Simulation summary

Zr$_2$HfO$_6$ (C2, monoclinic), +2.4% axial strain in the [100] direction
functional: PBE
remark: doubtful
hole effective mass m$_h$* harmonically averaged over directions: 2.184 m₀

LiAsP3O10H (C2)
functional: PBE
remark: doubtful: it includes the strain energy of another functional's geometry
heat of formation: -1.85 eV/atom

ZrSnSe$_4$ (P-3m1, trigonal)
functional: rev-vdW-DF2
calculated lowest direct band-gap energy E$_{dir}$: 0.745 eV

beta′-ZnAu, -1% (001) biaxial strain
functional: PBE
remark: doubtful
E$_{strain}$: -1.458 meV per atom

M'-TaGdO$_4$
functional: PBE
mean atomic volume: 12.9 Å³ per atom
expt.: volume 12.61 Å³/atom (diffraction)

Al2AsNO8 (P222)
functional: PBE+D3(BJ)
density ρ: 2.602 g cm⁻³
mean nearest-neighbor separation: 1.614 Å
unit-cell edge length a: 4.536 Å
cell parameter along the b axis: 5.057 Å
c: 7.538 Å
average of the 4 shortest interatomic distances from the N site: 1.406 Å

NbYO$_4$ (P-4m2, tetragonal)
functional: HSE06@PBE
calculated lowest direct band-gap energy E$_{dir}$: 4.239 eV
expt.: NbYO4 (C2/c): band gap 4.4 eV (transmittance)

Ta4Nb2N3 (Cm), -1% biaxial strain in the (001) plane
functional: PBEsol
remark: doubtful
E$_{strain}$: 3.708 meV per atom

defect chalcopyrite Ga$_2$ZnTe$_4$
functional: PBE
mean atomic volume: 31.6 Å³ per atom

Cu$_6$AgCo (P4/mmm, tetragonal), -3% (001) biaxial strain
functional: PBE
remark: doubtful
strain component in the direction normal to (001): 4.224 %

SnMgN$_2$ (R3m, rhombohedral), keeping the MgGeN$_2$ lattice
functional: PBEsol
mean nearest-neighbor separation: 1.951 Å
mean first-shell distance at the Sn site: 1.934 Å

AsSbSTe$_2$, 2D sheet
functional: LAK
remark: doubtful
ionization potential (IP): 5.85 eV